DFT results

tetragonal Mg$_{4}$Hg$_{11}$CrSe$_{16}$ (space group I$\bar{4}$2m) | r2SCAN+rVV10 | formation enthalpy -0.53 eV per atom
AgBi2As (space group P4mm) | r2SCAN | density 9.41 g/cm³ | signed distance to the hull of all other phases (positive above) 150 meV per atom | crystal binding energy relative to isolated atoms 2.44 eV per atom | Fermi-level density of states 0.32 per eV per atom
tetragonal ZrPt$_{8}$ (411) surface (space group I4/mmm) | r2SCAN | specific surface energy 1.96 J m⁻²
tetragonal AgZn$_{2}$AlTe$_{4}$ (space group I$\bar{4}$2m) | r2SCAN | V/N 29.7 Å³ per atom
Sr2Zn2Al (space group Immm), compare: elements | LDA | V$_{0}$ (LDA) 24.32 Å³ per atom | LDA-calculated formation enthalpy ΔH$_{f}$ at 0 K -0.245 eV per atom
AcTiO3 (space group Pm-3m) | r2SCAN+rVV10 | V/N 12.6 Å³ per atom
monoclinic RuGa$_{15}$Bi$_{8}$P$_{8}$ (110) surface (space group C2) | r2SCAN+rVV10 | specific surface energy 0.80 J m⁻²
orthorhombic Ta$_{3}$SiTe$_{6}$ (space group Pnma) | r2SCAN+rVV10 | magnetization M 0.00 μB/atom
orthorhombic Mo$_{12}$GeSi$_{3}$ (001) surface (space group Pmmm) | r2SCAN | r2SCAN molecular adsorption energy of NH$_{3}$ -1.01 eV
orthorhombic Zr$_{15}$Fe$_{16}$Co$_{16}$ (space group Imm2), NM calculation | r2SCAN | V/N 13.6 Å³ per atom
monoclinic Sr$_{2}$La$_{2}$CoFeO$_{8}$ (space group Pm) | r2SCAN+U | magnetization 0.00 T | min(E$_{non}$-FM) − E$_{FM}$ -2 meV per magnetic atom
tetragonal ScPt$_{7}$Ge$_{2}$ (space group I4/mmm) | r2SCAN | magnetization M 0.00 μB/atom
tetragonal MnRh$_{4}$ (space group I4/m) | r2SCAN | maximum magnetic moment on an individual atom 3.75 Bohr magnetons | magnetization 0.00 T | abs((N_↑ − N_↓)/(N_↑ + N_↓)) at E$_{F}$ 0.00 % | min(E$_{non}$-FM) − E$_{FM}$ -98 meV per magnetic atom
orthorhombic FeCo$_{2}$B (101) surface (space group Pnma) | r2SCAN | WF 4.34 eV
cubic Nb$_{2}$F$_{5}$ (space group Im$\bar{3}$m) | r2SCAN+rVV10 | electron density-of-states effective mass 12.79 m_0 | DOS effective mass m$_{d}$* for holes 7.45 m_0 | minimum CB to CB+1 separation ΔE$_{min}$ around the CBM 1.11 eV | energy separation between the CBM and the opposite-spin conduction band edge 0.94 eV | CB to CB+1 separation ΔE at the CBM k-point 1.32 eV | minimum energy spacing between the highest and second-highest valence bands near the band edge 1.07 eV
tetragonal MgCdGe$_{2}$P$_{4}$ (space group I$\bar{4}$), gallium at the germanium position (Ga$_{Ge}$) | the study of a defect (r2SCAN, against HSE06's band edges) | formation energy of the dopant with the Fermi level at midgap 0.33 eV
tetragonal Ca$_{3}$BN$_{3}$ (space group P4/mmm) | r2SCAN | V/N 14.6 Å³ per atom; vs experiment: volume 14.78 Å³/atom (diffraction)
orthorhombic BaIn$_{2}$ (011) surface (space group Imma) | r2SCAN | E$_{ads}$(O) from r2SCAN -0.57 eV
trigonal BaBi$_{2}$O$_{6}$ (space group P$\bar{3}$1m), start: r²SCAN | G0W0 from r2SCAN | lowest direct QP gap from one-shot GW starting from r2SCAN 3.24 eV | ΔE$_{g}$ (direct minus fundamental, G0W0 from r²SCAN) 0.07 eV; vs experiment: optical gap 1.93 eV (diffuse reflectance)
HfSnO4 (space group P2/c) | r2SCANh | magnetization M 0.00 μB/atom
Ca7Au3 (space group Pbca), (001) surface | r2SCAN | specific surface energy 0.63 J m⁻²
orthorhombic V$_{72}$CrGe$_{23}$N$_{24}$ (space group Fmm2) | r2SCAN | density 6.73 g/cm³ | signed distance to the hull of all other phases (positive above) 21 meV per atom | crystal binding energy relative to isolated atoms 5.33 eV per atom | Fermi-level density of states 0.61 per eV per atom
FeGa (space group P4/mmm) | r2SCAN | magnetization M 0.00 μB/atom
triclinic SrSi$_{2}$O$_{5}$ (space group P$\bar{1}$) | r2SCAN+rVV10, with faces that a learned potential relaxed and DFT didn't | E$_{f}$ (5 nm NP, from slabs relaxed by MLIP, not DFT) -3.065 eV per atom
Bi7NbSi8O28 (space group P1) | r2SCAN (remark: the magnetic order is undecided) | magnetization M 0.05 μB/atom
cubic ThPb$_{3}$ (space group Pm$\bar{3}$m) | r2SCAN | G 16 GPa | E 46 GPa
tetragonal KAuGa$_{3}$ (space group I4mm) | r2SCAN+rVV10 | G 23 GPa | E 61 GPa
orthorhombic Sc$_{3}$AsSe$_{2}$ (space group Immm) | r2SCAN+rVV10 | magnetization M 0.00 μB/atom
TiPdAu2 (space group Pmmn), (001) surface | r2SCAN | r2SCAN molecular adsorption energy of H$_{2}$O -0.69 eV
Cu3ScO6 (space group Cmmm) | r2SCAN | V/N 10.1 Å³ per atom
hcp nickel | r2SCAN | V/N 10.6 Å³ per atom; vs experiment: Ni (Fm-3m): volume 10.94 Å³/atom (293 K, diffraction)
tetragonal CdZn$_{4}$Te$_{5}$ (space group I$\bar{4}$), start: r²SCAN | G0W0 from r2SCAN | lowest direct QP gap from one-shot GW starting from r2SCAN 2.28 eV | ΔE$_{g}$ (direct minus fundamental, G0W0 from r²SCAN) 0.00 eV